Formula & Space group & Case & Method & Remark & Result & lab value \\
\hline
ordered Li$_2$S$_{0.5}$Se$_{0.5}$ & P4/mmm & - & GGA-PBEsol & - & mean atomic volume 16.3 A^3/atom & - \\
In2S2Te & R3m & - & r²SCAN+SOC & - & electronic DOS in a window of about ±0.2 eV centered on the Fermi energy 0.216 states/eV per atom & - \\
KAgZnSeS & P-1 & - & WC & - & effective mass of electrons 0.29 mₑ & - \\
BaIn2Ga2 & I4/mmm & - & HSE & - & electronic DOS in a window of about ±0.2 eV centered on the Fermi energy 0.216 states/eV per atom & - \\
Ag2CoAl3 & P4/mmm & - & GGA-PBEsol & without LO-TO splitting & highest Γ-point phonon frequency 362 cm^-1 & - \\
In2AlP2Sb & Cm & - & PET-OMat-S (machine-learned potential) & - & mean atomic volume 27.2 A^3/atom & - \\
ordered Zn$_{0.25}$Cd$_{0.75}$Te & Pmm2 & - & DD-r²SCANH & - & calculated smallest valence-to-conduction band gap at the same k-point 1.899 eV & - \\
silver mercury aluminum sulfide (AgHg$_2$AlS$_4$) & I-42m & - & r²SCAN & - & wavenumber of the lowest-lying optical phonon at the Brillouin zone centre (negative if imaginary) 25.31 cm^-1 & - \\
intermetallic Pt$_3$Cu$_5$ & R-3m & - & r²SCAN & - & ab-plane electron-phonon resistivity at 300 K 7.991 μΩ-cm; ρ$_c$ (phonon-limited, 300 K) 8.104 μΩ-cm; electron-phonon mass enhancement parameter λ 0.207; mean free path of electrons at 300 K 14.67 nm & - \\
AlIn$_4$P$_3$Sb$_2$ & Imm2 & at 2 GPa & r²SCAN & - & calculated energy gap 0.58 eV & - \\
stannite Ag$_2$CdGeSe$_4$ & - & - & GGA-PBEsol & - & elastic stiffness constant C$_{44}$ 20.71 GPa; isotropic Poisson ratio (VRH) 0.379; longitudinal sound speed in the polycrystalline material 3.629 km/s; transverse elastic wave velocity in the polycrystal 1.603 km/s; θ$_D$ from the mean sound velocity 182.5 K & - \\
NP$_2$W$_3$ & R32 & - & vdW-DF3-opt2 & doubtful: it includes the strain energy of another functional's geometry & ΔH$_{mix}$ relative to WN (P-6m2) and WP (P-6m2) 228.8 meV per atom & - \\
wurtzite boron nitride & - & +2.25% shear, axes [11-20] and [1-100] & r²SCAN & - & wavenumber of the lowest-lying optical phonon at the Brillouin zone centre (negative if imaginary) 486.2 cm^-1 & - \\
SnAgSb & P4/nmm & - & HSE & - & wavenumber of the lowest-lying optical phonon at the Brillouin zone centre (negative if imaginary) 34.64 cm^-1 & - \\
Ge$_5$SSe$_2$Te$_2$ & R3m & under biaxial strain of +2% in the (0001) plane & GGA-PBEsol & - & wavenumber of the lowest-lying optical phonon at the Brillouin zone centre (negative if imaginary) -41.32 cm^-1 & - \\
O$_8$PSr$_3$V & R3m & - & PBE0 & - & calculated energy gap 6.42 eV & - \\
SSe$_2$Y$_2$ & Immm & under biaxial strain of +3% in the (100) plane & r²SCAN & - & energy difference ΔE with respect to the unstrained lattice 17.50 meV per atom; direction-averaged in-plane stress σ$_{ip}$ (positive for tension) 3.181 GPa & - \\
stannite-type copper zinc tin sulphide & - & uniaxially strained by +1.5% along [100] & GGA-PBEsol & - & wavenumber of the lowest-lying optical phonon at the Brillouin zone centre (negative if imaginary) 72.11 cm^-1; average κ$_L$ at 300 K 12.85 W/m·K; basal-plane (⊥ c) lattice thermal conductivity at T = 300 K 13.56 W/m·K; c-axis component of the lattice thermal conductivity tensor at 300 K 11.43 W/m·K; isotropic average of the lattice thermal conductivity tensor at 300 K in the absence of isotopic disorder 13.11 W/m·K & unstrained Cu2ZnSnS4 (I-42m): thermal conductivity 3 W/(m K) (300 K, measured total conductivity of a poor electrical conductor) \\
intermetallic TaMo$_2$ & Cmmm & - & r²SCAN & - & electron-phonon mass enhancement parameter λ 0.241; mean free path of electrons at 300 K 18.64 nm & - \\
Ag$_3$S$_3$SeTa & R3m & - & r²SCAN+SOC & - & calculated smallest valence-to-conduction band gap at the same k-point 2.465 eV & - \\
La$_2$Mn$_2$O$_3$S$_2$ & I4/mmm & - & PET-OMat-S (machine-learned potential) & not the ground state & Hill-averaged shear modulus G$_H$ 40.48 GPa; Young's modulus (Voigt–Reuss–Hill average) 103.7 GPa; elastic stiffness constant C$_{11}$ 172.8 GPa; elastic stiffness constant C$_{12}$ 76.14 GPa; elastic stiffness constant C$_{13}$ 43.28 GPa; elastic stiffness constant C$_{33}$ 90.59 GPa & - \\
potassium cesium fluoride (KCs$_2$F$_3$) & I4/mmm & - & MS1 & doubtful & directionally averaged hole effective mass (harmonic mean) 5.998 mₑ & - \\
ordered MgS$_{0.2}$Te$_{0.8}$ & I-4 & - & PET-MAD-S 1.6 (machine-learned potential) & - & formation energy from the elements -1.19 eV atom⁻¹ & - \\
hafnium tantalum iridium oxide (Hf$_2$TaIrO$_8$) & Cmm2 & - & r²SCAN & - & effective mass of electrons 0.65 mₑ & - \\
chalcostibite copper antimony disulphide & - & uniaxially strained by +1.5% along [100] & r²SCAN & - & wavenumber of the lowest-lying optical phonon at the Brillouin zone centre (negative if imaginary) 34.72 cm^-1; average κ$_L$ at 300 K 3.022 W/m·K; isotropic average of the lattice thermal conductivity tensor at 300 K in the absence of isotopic disorder 3.030 W/m·K & unstrained CuSbS2 (Pnma): thermal conductivity 1.5 W/(m K) (300 K) \\
Br$_4$F$_4$K$_3$Rb & Amm2 & - & HSE & - & mean atomic volume 25.5 A^3/atom & - \\
Cd$_3$MgS$_3$Te & R3m & - & r²SCAN & - & wavenumber of the lowest-lying optical phonon at the Brillouin zone centre (negative if imaginary) 48.10 cm^-1 & - \\
CdCu$_2$SSe$_3$Si & Cm & - & r²SCAN & - & mean atomic volume 21.5 A^3/atom & - \\
strontium lanthanum titanium oxide (SrLa$_2$TiO$_6$) & R-3 & - & r²SCAN & - & formation energy from the elements -3.46 eV atom⁻¹ & - \\
MgHg2Zn3Se6 & P3m1 & - & PET-OMAD-S+D3(BJ) (machine-learned potential) & without LO-TO splitting & highest Γ-point phonon frequency 318 cm^-1 & - \\
GeMn$_2$S$_4$ & I-42m & using the Mn$_2$GeSe$_4$ cell parameters & GW (G0W0 from r²SCAN) & - & calculated energy gap 3.18 eV & - \\
Ba$_4$S$_5$Se$_3$Si$_2$ & P1 & - & AM05 & - & effective mass of electrons 0.65 mₑ & - \\